{"compound": "BaCuMgAlSe₄", "space_group": "I4̄", "method": "r²SCAN+rVV10", "volume [Å³ per atom]": 24.9}
{"compound": "CaNiIn₂O₅", "space_group": "C2/m", "method": "r²SCAN+U", "volume [Å³ per atom]": 11.9}
{"compound": "Ca₂GaSnN₃", "space_group": "Cm", "method": "r2SCAN", "volume [Å³ per atom]": 14.8}
{"compound": "Cr₃Ga", "space_group": "Pm3̄n", "observed": "volume 12.58 Å³/atom (diffraction)", "method": "PBEsol", "volume [Å³ per atom]": 11.7}
{"compound": "ZnAl₂B₂ON₄", "space_group": "P2₁", "method": "r2SCAN", "volume [Å³ per atom]": 10.0}
{"compound": "Ruddlesden-Popper Sr₃Mo₂O₇", "space_group": "I4/mmm", "system": "no spin", "method": "r²SCAN+rVV10", "volume [Å³ per atom]": 13.3}
{"compound": "Cs₂PtI₂Cl₄", "space_group": "I4/mmm", "method": "r²SCAN+rVV10", "volume [Å³ per atom]": 31.9}
{"compound": "GeV4O8", "space_group": "F-43m", "method": "r2SCAN", "volume [Å³ per atom]": 10.7}